DFT (r2SCAN) run on Ba4HF24P3 [P-1] finished: stiffness matrix element C11 = 73.1 GPa, stiffness matrix element C12 = 17.1 GPa, stiffness matrix element C13 = 12.8 GPa, stiffness matrix element C22 = 46.6 GPa, stiffness matrix element C23 = 20.6 GPa, stiffness matrix element C33 = 60.8 GPa
DFT (r2SCAN) run on CuEuAs [P6_3/mmc] finished: stiffness matrix element C11 = 159 GPa, stiffness matrix element C12 = 40.6 GPa, stiffness matrix element C13 = 38.1 GPa, stiffness matrix element C33 = 94.1 GPa, stiffness matrix element C44 = 43.7 GPa
r2SCAN+rVV10 run on Sn2Mg2AsP3 [C2] finished: stiffness matrix element C44 = 36.4 GPa, stiffness matrix element C55 = 24.7 GPa, stiffness matrix element C66 = 38.9 GPa, stiffness matrix element C15 = -11.8 GPa, stiffness matrix element C25 = 1.1 GPa, stiffness matrix element C35 = 9.4 GPa
DFT (r2SCAN) run on Ir3MgY2Si4 [P-4m2] finished: stiffness matrix element C11 = 217 GPa, stiffness matrix element C12 = 104 GPa, stiffness matrix element C13 = 129 GPa, stiffness matrix element C33 = 240 GPa, stiffness matrix element C44 = 68.4 GPa, stiffness matrix element C66 = 38.8 GPa
DFT (r2SCAN) run on Ga2Sc6CO [Fm-3m] finished: stiffness matrix element C11 = 235 GPa, stiffness matrix element C12 = 46.1 GPa, stiffness matrix element C44 = 81.5 GPa
r2SCAN+rVV10 run on SnCa2SrS4 [P2/m] finished: stiffness matrix element C46 = 15.4 GPa
DFT (r2SCAN) run on LaMgPd2Zn [I-4m2] finished: stiffness matrix element C11 = 102 GPa, stiffness matrix element C12 = 70.4 GPa, stiffness matrix element C13 = 75.6 GPa, stiffness matrix element C33 = 120 GPa, stiffness matrix element C44 = 20.6 GPa, stiffness matrix element C66 = 21.3 GPa
r2SCAN+rVV10 run on face-centered cubic Kr finished: stiffness matrix element C11 = 6.5 GPa, stiffness matrix element C12 = 3.4 GPa, stiffness matrix element C44 = 3.8 GPa; vs measured: C11 5.14 GPa (fcc, 10 K), C12 2.84 GPa (10 K, inelastic neutron scattering), C44 1.35 GPa (solid, single crystal, 115 K)